First-principles data

revTPSS predicts that NbSi7C8 (No. 156) has a mean atomic volume of 10.8 Å3/atom. r2SCANh predicts that Ga2In4Sb3As3 (No. 115) has a mean atomic volume of 29.3 Å3/atom. EAM (force field) gives AlCuTi2 (No. 47) (remark: doubtful: it relaxed to a cell whose proportions differ from the given one's by over 8%) a mean atomic volume of 16.1 Å3/atom. hybrid DFT (HSE06) predicts that Li3TaSSe3 (R3m) has a mean atomic volume of 30.4 Å3/atom. HSE06+D3 predicts that C11H12FIN4O3 (No. 1) has a mean atomic volume of 10.1 Å3/atom. Experiment gives it a volume of 10.30 Å³/atom (293 K, diffraction). DFT (PBEsol) gives Cu2Ru (No. 63) a mean atomic volume of 12.2 Å3/atom. MACE-MPA-0 (machine-learned potential) predicts that VWO4 (No. 109) (remark: doubtful: it relaxed to a cell whose proportions differ from the given one's by over 8%) has a mean atomic volume of 11.5 Å3/atom. PET-MAD-S 1.6 (machine-learned potential) gives rutile-type PdF2 (No. 136) (started as Pnnm) a mean atomic volume of 13.4 Å3/atom. In the lab, it shows a volume of 13.64 Å³/atom (diffraction). DFT (PBEsol) gives Pd2NpSi2 (No. 139) (+2.4% biaxial strain in the (110) plane) (remark: not the ground state) a mean atomic volume of 16.8 Å3/atom. PET-MAD-S 1.6 (machine-learned potential) predicts that Rh8Ge (I4/mmm) has a mean atomic volume of 13.8 Å3/atom. r2SCAN+SOC gives AlPt7 (No. 225) (at 6 GPa) a mean atomic volume of 14.7 Å3/atom. hybrid DFT (HSE06) gives ZnMn8Nb3 (No. 156) a mean atomic volume of 12.4 Å3/atom.